Simulation summary

Formula  Space group  Case  experimental value  Functional  Remark  Result
hafnium nickel silicide HfNiSi2  Pmm2  under 10 GPa pressure  -  PBEsol  -  density of states within about 0.4 eV of the Fermi level 0.396 states/eV per atom
MnFeTi4O8  F-43m  +1% biaxial strain in the (001) plane  -  PBEsol  -  density of states within about 0.4 eV of the Fermi level 0.632 states/eV per atom; spin polarisation near the Fermi level -40.81 %; largest spin moment on one atom 4.173 μB; energy relative to the unstrained cell 1.076 meV/atom; mean in-plane stress, positive in tension 1.741 GPa
V5B2Si  I4/mcm  -1.2% uniaxial strain along [100]  -  r2SCAN  -  density of states within about 0.4 eV of the Fermi level 0.425 states/eV per atom; energy relative to the unstrained cell 2.391 meV/atom; uniaxial stress, positive in tension -5.764 GPa
RbW2O6  Fd-3m  -  -  PW91  -  density of states within about 0.4 eV of the Fermi level 0.504 states/eV per atom
PtNi7Ge2Si6  Pm  -  -  r2SCAN  -  density of states within about 0.4 eV of the Fermi level 0.267 states/eV per atom
ordered Sn1.5Ge0.5C  P3m1  under 4 GPa pressure  -  PBE  -  density of states within about 0.4 eV of the Fermi level 0.183 states/eV per atom
Ta3NbCr2N6  Pm  spins ferromagnetic  -  PBE  -  density of states within about 0.4 eV of the Fermi level 0.421 states/eV per atom; spin polarisation near the Fermi level 63.12 %; largest spin moment on one atom 1.507 μB
ordered Cs0.5Rb0.5AgF3  I422  -  -  PBEsol  -  density of states within about 0.4 eV of the Fermi level 0.254 states/eV per atom
ordered Ta2.5Nb0.5VC4  P2/m  uniaxial strain ∥ [100]: +1.5%, transverse dimensions constant  -  r2SCAN  -  density of states within about 0.4 eV of the Fermi level 0.380 states/eV per atom; energy relative to the unstrained cell 4.470 meV/atom; uniaxial stress, positive in tension 8.950 GPa
VW3S4Se4  P-6m2  -  -  r2SCAN+rVV10  -  density of states within about 0.4 eV of the Fermi level 0.183 states/eV per atom; spin polarisation near the Fermi level -29.49 %; largest spin moment on one atom 0.935 μB
copper manganese oxide CuMnO2  P4/mmm  under 3 GPa pressure  CuMnO2 (triclinic low-temperature crednerite (C-1 setting), P-1) at ambient pressure: ordered moment 3.03 μB (for Mn, 4 K, neutron powder diffraction)  PBE  -  density of states within about 0.4 eV of the Fermi level 0.386 states/eV per atom; largest spin moment on one atom 4.095 μB
Al3TaLaSr3O12  Amm2  +1.6% uniaxial deformation along [100]  -  AM05  -  density of states within about 0.4 eV of the Fermi level 0.251 states/eV per atom
Ba2SbVO6  P4/mmm  no spin  -  LAK  doubtful: the average over energy may be far from the value at the Fermi level itself, and can even change the other way  density of states within about 0.4 eV of the Fermi level 0.393 states/eV per atom
copper titanium oxide Cu2TiO4  Fd-3m  under 10 GPa pressure  -  r2SCAN  -  density of states within about 0.4 eV of the Fermi level 0.576 states/eV per atom; spin polarisation near the Fermi level -99.77 %; largest spin moment on one atom 0.683 μB
vanadium sesquioxide (V2O3)  Pnma  at the lattice parameters of Ti2O3  unstrained V2O3 (monoclinic): ordered moment 1.2 μB (for V, low-temperature phase)  PBE  -  density of states within about 0.4 eV of the Fermi level 0.718 states/eV per atom; spin polarisation near the Fermi level 66.71 %; largest spin moment on one atom 1.704 μB
ruthenium iridium silicide RuIr3Si8  Cmmm  -  -  PBE+rVV10L  -  density of states within about 0.4 eV of the Fermi level 0.431 states/eV per atom
niobium tungsten silicide Nb3W2Si3  P63/mcm  at the lattice parameters of Zr3W2Si3  -  PBEsol  -  density of states within about 0.4 eV of the Fermi level 0.764 states/eV per atom
Co5Pt3SiGe3  P3m1  -  -  LDA  -  density of states within about 0.4 eV of the Fermi level 0.820 states/eV per atom; spin polarisation near the Fermi level -11.77 %; largest spin moment on one atom 0.512 μB
cubic VSrO3  -  ferromagnetic order  -  PW91  -  density of states within about 0.4 eV of the Fermi level 0.344 states/eV per atom; spin polarisation near the Fermi level 16.70 %
titanium ruthenium tungsten nitride TiRuWN3  Pm  -  -  WC  -  density of states within about 0.4 eV of the Fermi level 0.435 states/eV per atom
zirconium tantalum carbide ZrTa5C6  P-3m1  uniaxial strain ∥ [11-20]: +2%, transverse dimensions constant  -  r2SCAN  -  density of states within about 0.4 eV of the Fermi level 0.290 states/eV per atom; energy relative to the unstrained cell 8.247 meV/atom; uniaxial stress, positive in tension 11.25 GPa
tantalum molybdenum nitride TaMo2N3  P-6m2  +2% uniaxial deformation along [0001]  -  r2SCAN+D3(BJ)-ATM  -  density of states within about 0.4 eV of the Fermi level 0.400 states/eV per atom; uniaxial stress, positive in tension 13.40 GPa
vanadium tantalum niobium carbide VTaNbC3  Cm  -  -  r2SCAN  -  density of states within about 0.4 eV of the Fermi level 0.418 states/eV per atom; energy relative to the C2/m order with 67% unlike pairs 1.238 meV/atom
MgNiFe4O8  R3m  +2.25% shear strain between [11-20] and [0001]  -  PBE  doubtful  density of states within about 0.4 eV of the Fermi level 0.457 states/eV per atom; energy relative to the unstrained cell 0.825 meV/atom
Ni5AuZn6  Pmmm  -1% uniaxial strain along [100]  -  PW91  -  density of states within about 0.4 eV of the Fermi level 0.344 states/eV per atom
tin oxide Sn6O  P-31c  -  -  PBEsol  -  density of states within about 0.4 eV of the Fermi level 0.483 states/eV per atom
hafnium zirconium niobium sulfide HfZr2NbS8  Pmm2  -  -  PBE  doubtful  density of states within about 0.4 eV of the Fermi level 0.335 states/eV per atom
zirconium platinum palladium germanide ZrPtPd2Ge2  P2/m  -  -  AM05  -  density of states within about 0.4 eV of the Fermi level 0.595 states/eV per atom
WTi2VS8  Cmm2  -  -  r2SCAN+rVV10  -  density of states within about 0.4 eV of the Fermi level 0.602 states/eV per atom
tantalum tungsten carbide Ta5W2C7  R-3m  under 5 GPa pressure  -  PBE  -  density of states within about 0.4 eV of the Fermi level 0.361 states/eV per atom
Pb3C2Ge  P3m1  under 1 GPa pressure  -  LDA  -  density of states within about 0.4 eV of the Fermi level 0.241 states/eV per atom
Hf2CN  C2/m  ordered variant in R-3m  -  PW91  -  density of states within about 0.4 eV of the Fermi level 0.232 states/eV per atom